r²SCAN run on CdCr2Se4 spinel finished: largest local moment = 2.96 μB, magnetization = 0.44 T [lab value: saturation magnetisation 0.45 T (extrapolated to 0 K)]
r²SCAN+U run on CsCr2F11 [I222] finished: largest local moment = 0.85 μB, magnetization = 0.00 T, energetic preference for ferromagnetism over the lowest-lying alternative ordering = -1 meV per magnetic atom
r²SCAN+U run on CsCoO2 [P212121] finished: largest local moment = 2.68 μB, magnetization = 0.00 T, energetic preference for ferromagnetism over the lowest-lying alternative ordering = -254 meV per magnetic atom [lab value: CsCoO2 (Cmce): ordered moment 2.628 μB (for Co, 300 K, neutron powder diffraction)]
r²SCAN run on CuCr2O4(SO4)2 [P21/c] (remark: the magnetic order is undecided) finished: largest local moment = 2.08 μB, magnetization = 0.06 T, energetic preference for ferromagnetism over the lowest-lying alternative ordering = -52 meV per magnetic atom
r²SCAN+U run on KNa2Ni3O6 [C2/m] finished: largest local moment = 1.05 μB, magnetization = 0.00 T, energetic preference for ferromagnetism over the lowest-lying alternative ordering = -5 meV per magnetic atom
PBE run on Fe2WO6 [I4/mmm] finished: largest local moment = 3.17 μB, magnetization = 0.00 T, energetic preference for ferromagnetism over the lowest-lying alternative ordering = -581 meV per magnetic atom
r²SCAN run on VFe2Ru [P4mm] finished: largest local moment = 3.09 μB, magnetization = 1.12 T, unsigned degree of spin polarisation at EF = 31 %, energetic preference for ferromagnetism over the lowest-lying alternative ordering = 10 meV per magnetic atom
r²SCAN run on RbOs2O6 [Fd-3m] finished: largest local moment = 0.79 μB, unsigned degree of spin polarisation at EF = 0.0 %